Experiment gives SiO2 (P3221) at ambient pressure a volume of 12.56 Å³/atom (diffraction). PET-MAD-S 1.6+D3(BJ) (machine-learned potential) predicts that fluorite-type SiO2 (Fm-3m) (at a pressure of 8 GPa) has a cell volume per atom of 7.5 A^3/atom.
SCAN predicts that B2 ScCd (Pm-3m) has a cell volume per atom of 21.5 A^3/atom.
PBE+D3(BJ) predicts that SnSSe (R3m) has a cell volume per atom of 22.6 A^3/atom.
PET-OMAD-S (machine-learned potential) gives Be2Zn3Se2Te3 (R3m) a cell volume per atom of 23.4 A^3/atom.